WIn2O6 [P321] / DFT-r2SCAN / volume 12.3 Å³/atom
GaGd3O6 [Cmc2_1] / DFT-HSE06 (remark: without scattering by spins) / lattice thermal conductivity along a at 300 K by the Boltzmann equation in HSE06 4.04 W/(m K) / lattice thermal conductivity along b at 300 K by the Boltzmann equation in HSE06 3.16 W/(m K) / lattice thermal conductivity along c at 300 K by the Boltzmann equation in HSE06 5.23 W/(m K) / mean lattice thermal conductivity with one isotope of each element at 300 K by the Boltzmann equation in HSE06 4.16 W/(m K) / lattice thermal conductivity in its best direction at 300 K by the Boltzmann equation in HSE06 5.23 W/(m K); vs experiment: thermal conductivity = 3.2 W/(m K) (polycrystal, 98% dense, 295 K, laser flash)
CaTl2Te2 [R-3m] / rev-vdW-DF2 / volume 34.7 Å³/atom
Sc7B8O3 [P-3m1], (0001) surface plane / DFT-r2SCAN / surface energy 1.38 J/m2
GaN [Fm-3c] / HSE06, on the structure from r2SCAN, of the electrons alone, at long wavelengths / birefringence in HSE06 0.000 / refractive index in HSE06 1.926; vs experiment: GaN (wurtzite, P63mc): refractive index = 2.35 (at 1000 nm)
In4ZnSe5 [P-3m1] / DFT-r2SCAN / energy of formation -0.69 eV/atom
alpha-GaCuO2, temperature: 300 / DFT-r2SCAN / lattice thermal conductivity in its best direction at 300 K by the Boltzmann equation in r2SCAN 42.72 W/(m K) / mean lattice thermal conductivity with one isotope of each element at 300 K by the Boltzmann equation in r2SCAN 30.38 W/(m K) / share of the heat-carrying phonons' scattering that is by four-phonon collisions at 300 K by the Boltzmann equation in r2SCAN 14.2 % / free path beyond which half of the heat is carried at 300 K by the Boltzmann equation in r2SCAN 136.8 nm / lattice thermal conductivity along a at 300 K by the Boltzmann equation in r2SCAN 23.40 W/(m K) / lattice thermal conductivity along b at 300 K by the Boltzmann equation in r2SCAN 23.40 W/(m K)
W2ScC3 [P6_3/mmc] / DFT-PBEsol / shear modulus 197 GPa / Young's modulus 489 GPa
ordered OsGa2.5Al0.5 [Cmm2], (100) surface plane / DFT-r2SCAN / surface energy 1.60 J/m2
CdBaSiS4 [Ama2] / r2SCAN+rVV10, for one domain at 0 K / size of the longitudinal piezoelectric coefficient d along c 1.6 pC/N
CuNi4O5 [C2/m] / r2SCAN+U / volume 9.3 Å³/atom
ZnBe2N2 [P-3m1] / r2SCAN with the gap of HSE06, with independent particles / highest principal long-wave refractive index 2.37 / energy of the single oscillator that stands for its dispersion 8.7 eV
CdGe2Te2Br2 [P-3m1] / DFT-r2SCAN / bulk modulus 17 GPa
V4CdO9 [P4/n] / r2SCAN+U / bulk modulus 71 GPa
NiGeO3 [P21/c] / r2SCAN+U / largest atomic moment 1.71 μB / magnetisation 0.00 T / lead of parallel spins over the best other order -3 meV per magnetic atom
Zn2W3O8 [P63mc], temperature: 300 / Boltzmann equation in PET-MAD, on a structure that the potential relaxed and DFT didn't / mean lattice thermal conductivity at 300 K by the Boltzmann equation in a learned potential 12.39 W/(m K) / lattice thermal conductivity in its best direction at 300 K by the Boltzmann equation in a learned potential 14.82 W/(m K) / lattice thermal conductivity in its worst direction at 300 K by the Boltzmann equation in a learned potential 7.52 W/(m K) / ratio of the best direction's lattice thermal conductivity to the worst's at 300 K by the Boltzmann equation in a learned potential 1.97 / mean lattice thermal conductivity with one isotope of each element at 300 K by the Boltzmann equation in a learned potential 12.66 W/(m K) / mean width of the phonons, as a share of their frequency, at 300 K by the Boltzmann equation in a learned potential 1.00 %